Calculated properties

r2SCAN run on Tb-Pd-Ga compound TbPdGa₂ in Cmcm, #63, (112)-oriented surface finished: surface energy = 1.31 J/m²
r2SCAN run on Sr-Ni-Ga compound SrNiGa₃ in I4mm, #107 finished: volume = 19.1 Å³ per atom
r2SCAN run on Cu₃AsTe₄ in Pmn2₁, #31, neutral copper vacancy (VCu), Cu-rich limit finished: defect formation energy = 0.37 eV
GW (G0W0 from r²SCAN) run on Sr3CaN2I2 in Cm, start: r²SCAN finished: calculated band gap = 3.15 eV
r2SCAN run on CuAg₂PS₄(001) surface in I4̄, #82 (remark: may be polar) finished: surface energy = 1.01 J/m²
r2SCAN run on DyBi2O4Br in P4/mmm finished: energy of formation = -2.19 eV per atom
r2SCAN run on Ca3CoC4 in C2/m, (311) surface, no spin finished: surface energy = 0.97 J/m²
G0W0 from r²SCAN run on lanthanum palladium oxide La₂Pd₂O₅ in P4₂/m, #84 finished: least direct gap by G0W0 from r2SCAN = 2.77 eV, excess of the least direct gap over the band gap by G0W0 from r2SCAN = 0.10 eV
r2SCAN run on La-In-Bi compound La₈InBi₅ in I4̄, #82 finished: net moment = 0.27 μB per atom
r²SCAN+rVV10 run on magnesium zinc arsenide MgZn₂As₂ in P3̄m1, #164 finished: volume = 18.7 Å³ per atom
HSE06 run on sodium tin telluride NaSn₂Te₃ in C2/m, #12 finished: calculated band gap = 0.00 eV
r²SCAN+rVV10 run on Pd-Pb-Sn-Bi compound Pd₄PbSnBi₂ in Cm, #8 finished: net moment = 0.00 μB per atom
a hydrogen-like model (on r²SCAN's band mass) run on SnGe₃O₈ in Immm, #71, antimony-on-tin substitution (SbSn) (remark: a hydrogen-like estimate) finished: defect's donor level, below the conduction-band bottom = 0.02 eV, defect's deepest level, from the nearer band edge = 0.02 eV
r²SCAN+rVV10 run on MgCd2Te3 in Cc finished: energy of formation = -0.69 eV per atom
r2SCAN run on BaRh3Pb2 in P6/mmm, neutral Rh vacancy finished: change of the net moment by a vacancy = 0.00 μB
r²SCAN+rVV10 run on chromium(II,III) fluoride(101) surface in C2/c, #15 (remark: about 0.3 eV more on a face of like energy; a learned potential puts a cut that couldn't be used 0.12 J/m² lower) finished: semilocal electron affinity = 4.38 eV, semilocal ionisation energy = 5.13 eV
an estimate of Ce³⁺'s light (r²SCAN+U ΔSCF and a learned potential's force constants) run on SrLiBS₃ in Pnma, #62 finished: estimated Stokes shift of Ce³⁺ = 0.35 eV, estimated width of each of Ce³⁺'s two emission bands at 300 K = 238 meV
HSE06 run on potassium niobate in R3̄, #148 finished: energy of formation = -2.60 eV per atom [experiment: KNbO3 (orthorhombic perovskite, Amm2): formation enthalpy -2.769 eV/atom (powder, 298 K, oxide melt solution calorimetry with thermochemical cycle)]
r²SCAN+rVV10 run on indium aluminum nitride In₂AlN₃ in Cmc2₁, #36 finished: energy of formation = -0.65 eV per atom
r2SCAN run on YMg3Ga2 in Immm finished: energy of formation = -0.35 eV per atom
HSE06+D3 run on As4Se3 in Pnma finished: net moment = 0.00 μB per atom
r2SCAN run on radium yttrium oxide Ra₅YO₆ in C2/m, #12 finished: net moment = 0.00 μB per atom
r2SCAN run on Ba-Mg-Pd compound BaMg₄Pd₂ in P4₂/mnm, #136 finished: density = 4.65 g/cm³, energy above competing phases = 10 meV/atom, cohesive energy = 2.90 eV/atom, states at Fermi level = 0.40 per eV per atom
G0W0 from r²SCAN, with the vacuum from r²SCAN run on scandium aluminum nitride ScAlN₂ in Pna2₁, #33, (100)-oriented surface finished: electron affinity by G0W0 at the most stable face = 0.83 eV, ionisation energy by G0W0 at the most stable face = 5.65 eV
r²SCAN+rVV10 run on InCdSbTe(112̄0) surface in R3m, #160 finished: ionization potential = 5.11 eV
r²SCAN+rVV10 run on Dy-Cu-Sn compound Dy₃Cu₆Sn₅ in Immm, #71 finished: density = 9.19 g/cm³, energy above competing phases = 15 meV/atom, states at Fermi level = 0.26 per eV per atom
r2SCAN run on HfSe₂S in P2₁/m, #11 finished: density = 6.60 g/cm³, energy above competing phases = 6 meV/atom, cohesive energy = 4.85 eV/atom
r²SCAN+rVV10 run on LiEr3In4 in Im-3m finished: volume = 24.3 Å³ per atom
HSE06 run on InWO4 in Cmmm (remark: the magnetic order is undecided) finished: largest atomic moment = 0.43 μB, magnetisation = 0.16 T, lead of parallel spins over the best other order = 0.0 meV per magnetic atom
RPBE run on Sc₄Sb₃Se(011̄8) surface in R3̄m, #166 finished: adsorption energy of N by RPBE = 0.39 eV
r²SCAN+rVV10 run on AgAl5Te8 in P-42m finished: volume = 31.2 Å³ per atom
r2SCAN run on Sc-Ti-Ta-Ru compound ScTi₂TaRu₄ in P4/mmm, #123, neutral tantalum vacancy (VTa), Ta-rich limit finished: defect formation energy = 3.79 eV